We ran LDA on a two-dimensional crystal of Bi2Te2Se (R-3m, rhombohedral) (2L) and found that its calculated min. direct gap is 0.522 eV. Measurements on bulk Bi2Te2Se (kawazulite, rhombohedral tetradymite-type, R-3m) find a band gap of 0.3 eV (single crystal, 295 K, infrared reflectance with Kramers-Kronig analysis).